First-principles data

CsKNaP (space group P-3m1, no. 164) was studied in PET-OMat-S (machine-learned potential) (remark: doubtful: it relaxed to a cell whose proportions differ from the given one's by over 8%), where its softest optical mode frequency at q = 0 (negative if unstable) equals 28.34 1/cm.

Within PBEsol, YScHg₄ (space group P-1, no. 2) is found to have a mass density of 11.69 g/cm^3, an average nearest-neighbor distance ⟨dNN⟩ of 3.031 angstrom and an average distance between Hg and its 10 nearest neighbours of 3.132 angstrom.

A (10-11)-oriented film of Ta₆Mo (about 8 Å thick ({653} on the underlying cubic axes), with Nb for the outermost Ta) was studied in PBEsol, where its work function equals 3.97 eV.

A cadmium dopant on an aluminum site (Cd_Al) in Heusler TiCo₂Al (1 in 8) was studied in PBEsol, where its mean density of states in a window of roughly ±0.4 eV centred on EF equals 0.587 states/eV per atom, its near-EF spin polarization equals 36.89 %, its cell spin magnetic moment equals 6.718 Bohr magnetons and its max. atomic spin moment ms equals 0.526 Bohr magnetons.

Within PBEsol, MnPSe₄ (space group C2/m, no. 12) is found to have a mean density of states in a window of roughly ±0.2 eV centred on EF of 0.248 states/eV per atom, a near-EF spin polarization of -5.56 % and a max. atomic spin moment ms of 2.599 Bohr magnetons.

Within PET-MAD-S 1.6 (machine-learned potential), a neutral Li interstitial in Sn2Ge3 (space group C2/m) (30-atom cell, Ge-rich) is found to have a formation energy of -0.30 eV.

Within HISS, Au₃Cu₁₂Zn₁₀Ag₂ (space group C2/m, no. 12) (close pair) (remark: doubtful) is found to have a mean density of states in a window of roughly ±0.4 eV centred on EF of 0.250 states/eV per atom.

As measured, MgCuVO4 (Cmcm) has a = 5.693, b = 8.706, c = 6.279 Å (single crystal, single-crystal X-ray diffraction, on the paper's own axes). Within r2SCAN, MgCuVO4 (space group Cmcm) is found to have an a-axis lattice constant of 5.700 angstrom, a b of 8.626 angstrom and a lattice constant c of 6.244 angstrom.